DFT results

YIrSi3 in I4mm by rev-vdW-DF2 (remark: without LO-TO splitting) => highest optical phonon frequency at Γ 416 1/cm
AgInSn2 in P4/mmm, sheared by +6.75% between the [100] and [001] axes by HSE06 hybrid DFT => density of states N(E) averaged over approximately E_F ± 0.2 eV 0.332 states/eV per atom, mean Fermi velocity ⟨v_F⟩ 10.13 10⁵ m/s, shear stress τ 0.663 GPa
CaMgZn2Al in I-4m2, -1.5% biaxial strain in the (001) plane by r2SCAN meta-GGA (remark: doubtful) => E_strained − E_unstrained 2.711 meV/atom
Y3AgAu2Cu3In3 in Imm2 by SOGGA => cell volume per atom 18.8 Å^3/atom
Ag2HgSnSe2S2 in C2 by PBEsol+D3 (remark: doubtful: it includes the strain energy of another functional's geometry) => alloy formation enthalpy from the I-42m parent compounds Ag2HgSnS4 and Ag2HgSnSe4 -1.128 meV/atom
ZrHfNb2N4 in P3m1 by MACE-MPA-0 (machine-learned potential) (remark: without LO-TO splitting) => highest optical phonon frequency at Γ 621 1/cm
Sr2Zn4AlGaGe2 in Amm2 by PBEsol+D3(BJ) => density of states N(E) averaged over approximately E_F ± 0.2 eV 0.245 states/eV per atom
TiV3Rh2Pt2 in Fmmm by HSE06 hybrid DFT => heat of formation -0.66 eV per atom
V2WIn in P4/mmm by DFT (PBEsol) => elastic constant C13 133.1 GPa, elastic constant C33 227.4 GPa, elastic constant C44 106.7 GPa, Hill-averaged Poisson ratio 0.293, longitudinal wave velocity of the polycrystalline aggregate 5.134 km/s, v_t (polycrystal) 2.776 km/s
CsRb2MgBr5 in Immm, ε_biax = -1.5% in the (100) plane by r2SCAN+D3(BJ) => lowest Γ-point phonon frequency excluding acoustic modes (imaginary reported as negative) 38.78 1/cm, orientationally averaged electronic relative permittivity ε_r,∞ 2.725, zero-frequency electronic refractive index (directional average) 1.651
LuOI in P4/nmm, on the lattice of LaOI by PBEsol+D3 => calculated band gap 2.77 eV
AlSnTe3 in P-31m by SCAN => m_h* (harmonic average over directions) 0.518 m₀
HgHfF6 in R-3 by DFT (PBEsol) (remark: doubtful) => a-axis lattice constant 5.865 Å, c 14.89 Å
NbNi in P4/mmm by r2SCAN meta-GGA => heat of formation -0.13 eV per atom; vs experiment: Nb6.5Ni6.5 (alloy, R-3m): formation enthalpy = -293.8 kJ/mol, or -0.2342 eV/atom (calorimetry)
HgZnSn2P4 in I-4 by HSE06 hybrid DFT => cell volume per atom 24.0 Å^3/atom
TaV3Zn2C2 in P3m1 by r2SCAN meta-GGA (remark: doubtful) => resistivity ρ at 300 K 115.9 μΩ cm
hcp Cd in P63/mmc by r2SCAN meta-GGA (remark: doubtful: the k-mesh, or the interpolation on it, may be too coarse) => density of states N(E) averaged over approximately E_F ± 0.2 eV 0.204 states/eV per atom, mean Fermi velocity ⟨v_F⟩ 15.02 10⁵ m/s
Na3SeO4F in P-43m by SevenNet-0 (machine-learned potential) => bulk modulus B_0 39 GPa
GaAl3P3Sb in R3m by DFT (PBEsol) => bulk modulus B_0 75 GPa
orthorhombic SiS2 by r2SCAN+D3(BJ) (remark: without LO-TO splitting) => highest optical phonon frequency at Γ 626 1/cm; vs experiment: highest zone-centre phonon = 630 cm⁻¹ (bulk chain structure of edge-sharing tetrahedra, Raman)
zinc-blende MgSe, under biaxial strain of +2.25% in the (111) plane, other dimensions fixed by DD-r2SCANH => calculated smallest direct gap 4.163 eV; vs experiment: unstrained MgSe (zinc blende, F-43m): band gap = 4.05 eV (300 K)
V3S2Se3Te in Cm by r2SCAN+D3(BJ) => average distance from the V site to its 6 nearest neighbors 2.480 Å
MgCu2SiS4 in I-42m by DFT (PBEsol) => elastic constant C13 69.30 GPa, elastic constant C33 101.8 GPa, elastic constant C44 40.93 GPa, Hill-averaged Poisson ratio 0.340, longitudinal wave velocity of the polycrystalline aggregate 5.960 km/s, v_t (polycrystal) 2.935 km/s
Ba2OsBiO6 in R-3, -0.75% axial strain in the [1-100] direction by SOGGA (remark: not the ground state; doubtful: the cells may differ in a second way, such as a distortion that only some of them made, so their differences needn't come from the stated change) => E_strained − E_unstrained 0.935 meV/atom, σ_uniaxial (tensile > 0) 1.609 GPa